{"formula": "In6Se3Te2S", "sg": "Cm, No. 8", "case": "two-dimensional structure, N = 2 layers", "xc": "PBEsol+D3", "calculated Eg^dir [eV]": 0.996}
{"formula": "CoSi2", "case": "(111) film, about 12 Å thick, with V for the outermost Si", "xc": "PBE", "work function Φ [eV]": 3.33}
{"formula": "Bi4S3Te3", "sg": "C2/m", "case": "sheet, 2 layers", "xc": "LDA", "energy of cleavage [J/m2]": 0.23}
{"formula": "Si2CGe", "sg": "P3m1, No. 156", "case": "Bi substitutional on Ge, 1 in every 9 substituted", "xc": "r2SCAN", "remark": "doubtful: it includes the strain energy of another functional's geometry", "ΔE_sub [eV]": 3.08}
{"formula": "Na2LiCo3O6", "sg": "C2/m, No. 12", "xc": "PBE", "E_form [eV per atom]": -1.37}
{"formula": "YSi2TaO8", "sg": "I-4, No. 82", "case": "neutral Si vacancy (site 1 of 2), 24-atom supercell, referenced to the pure elements", "xc": "PBEsol", "defect formation enthalpy ΔHf [eV]": 13.84}
{"formula": "NiAs-type PtSb", "sg": "P63/mmc", "case": "(10-10) surface, 14.6 Å film", "xc": "vdW-DF-C09", "remark": "doubtful: it includes the strain energy of another functional's geometry", "surface energy σ [J/m2]": 0.97}
{"formula": "SnGeSi6O16", "sg": "C2, No. 5", "case": "neutral O vacancy (site 3 of 8), calculated in a cell of 24 atoms", "xc": "r2SCAN", "mean outward NN displacement Δr around the defect [Å]": -0.275, "maximum host-atom displacement [Å]": 0.919}
{"formula": "Co3NiSi4(100)", "sg": "P2_1, No. 4", "case": "film thickness 8.9 Å", "xc": "r2SCAN", "work function Φ [eV]": 4.87}
{"formula": "Pb5SeTe4(11-20)", "sg": "R-3m, No. 166", "case": "film thickness 4.5 Å", "xc": "r²SCAN+rVV10", "E_vac − E_CBM [eV]": 3.51}
{"formula": "SnGeO4", "sg": "P2_12_12, No. 18", "xc": "SevenNet-l3i5 (machine-learned potential)", "E_form [eV per atom]": -1.55}
{"formula": "Pd2GeSi", "sg": "P2_1, No. 4", "xc": "PBEsol", "cell volume per atom [Å³/atom]": 14.9}
{"formula": "SrZrAs2", "sg": "R-3m, No. 166", "case": "neutral Zr vacancy, calculated in a cell of 28 atoms", "xc": "PBEsol", "D(E) averaged from about 0.4 eV below to about 0.4 eV above EF [states/eV per atom]": 0.417}
{"formula": "In2GaSb3(11-20)", "sg": "P3m1, No. 156", "case": "film thickness 9.0 Å", "xc": "RPBE+D3", "calculated band gap [eV]": 0.80}
{"formula": "MgPb4SnS6(110)", "sg": "P2/m, No. 10", "case": "film thickness 10.8 Å", "xc": "PBEsol", "calculated Eg^dir [eV]": 0.627}
{"formula": "In2Se5", "case": "two-dimensional structure", "xc": "PBEsol", "E_vac − E_CBM [eV]": 4.22}
{"formula": "InGa2AlP4", "sg": "C2, No. 5", "xc": "GFN1-xTB (tight binding)", "cell volume per atom [Å³/atom]": 22.8}
{"formula": "YCrO3", "sg": "Pnma", "case": "(100) surface, 11.0 Å film", "xc": "PBEsol", "remark": "not the ground state", "magnetic moment per atom [μ_B/atom]": 0.60}
{"formula": "HfVO4(100)", "sg": "P-42_1m, No. 113", "case": "film thickness 9.3 Å", "xc": "WC", "remark": "doubtful: it includes the strain energy of another functional's geometry", "surface energy σ [J/m2]": 0.99}
{"formula": "hexagonal Gd2O3(0001)", "case": "film thickness 11.7 Å", "xc": "PBEsol", "average nearest-neighbor distance [Å]": 2.300, "slab thickness between the outermost nuclei [Å]": 10.01, "separation of the closest pair of atoms [Å]": 2.229}
{"formula": "Mg2Zn2Br3Cl5", "sg": "P1", "xc": "LDA", "mixing enthalpy with respect to C2/m MgZnCl4 and C2/m MgZnBr4 [meV per atom]": 9.138}
{"formula": "CsKH2", "sg": "R-3m, No. 166", "xc": "r2SCAN", "calculated max. energy gap near EF [eV]": 2.846, "calculated E_gap (HOMO-LUMO) [eV]": 2.846}
{"formula": "2H-WSSe", "case": "two-dimensional structure, N = 3 layers", "xc": "vdW-DF-cx", "calculated band gap [eV]": 0.52, "expt.": "WSSe (P3m1): optical gap = 1.9 eV (film, 1 layer, 0 K, photoluminescence)"}
{"formula": "HgIn", "case": "(11-20) film, about 7 Å thick, with Pb for the outermost Hg", "xc": "PBE", "average nearest-neighbor distance [Å]": 3.052, "vertical distance between the top and bottom atoms [Å]": 5.774, "first-neighbor distance from a substitutional site to the film's host atoms [Å]": 3.107}
{"formula": "Al3In", "sg": "R-3m, No. 166", "case": "Sn substitutional on In, biaxial ε∥ = -1.5% on (111), doping level 1/9", "xc": "r²SCAN+rVV10", "D(E) averaged from about 0.4 eV below to about 0.4 eV above EF [states/eV per atom]": 0.395}
{"formula": "w-AlN(10-10)", "case": "film thickness 8.1 Å", "xc": "PBEsol", "remark": "doubtful: it includes the strain energy of another functional's geometry", "surface energy σ [J/m2]": 2.25}
{"formula": "Hf4Al2CN", "sg": "P-3m1, No. 164", "xc": "PBE", "D(E) averaged from about 0.2 eV below to about 0.2 eV above EF [states/eV per atom]": 0.358}
{"formula": "Sn3Hf3S6Te5Se", "sg": "P31m, No. 157", "xc": "PBE+D3(BJ)", "D(E) averaged from about 0.4 eV below to about 0.4 eV above EF [states/eV per atom]": 0.210, "mixing enthalpy with respect to P3m1 SnHfS2Se2 and P3m1 SnHfS2Te2 [meV per atom]": 3.825}
{"formula": "Ta2NbSi6", "sg": "C222, No. 21", "xc": "WC", "D(E) averaged from about 0.4 eV below to about 0.4 eV above EF [states/eV per atom]": 0.308}
{"formula": "H2Al2SO3", "case": "neutral S vacancy in a sheet, 32-atom cell", "xc": "HSE06@PBE", "calculated max. energy gap near EF [eV]": 4.000, "calculated E_gap (HOMO-LUMO) [eV]": 4.000}
{"formula": "Mo2STe3", "sg": "P3m1, No. 156", "case": "neutral Mo vacancy (next to 6 Te), 24-atom supercell, referenced to the pure elements", "xc": "MACE-MPA-0 (machine-learned potential)", "remark": "doubtful: it includes the strain energy of another functional's geometry", "defect formation enthalpy ΔHf [eV]": 1.96}
{"formula": "Ta2O5(010)", "sg": "Cmmm, No. 65", "case": "film thickness 19.5 Å", "xc": "r2SCAN", "ionization energy [eV]": 5.87}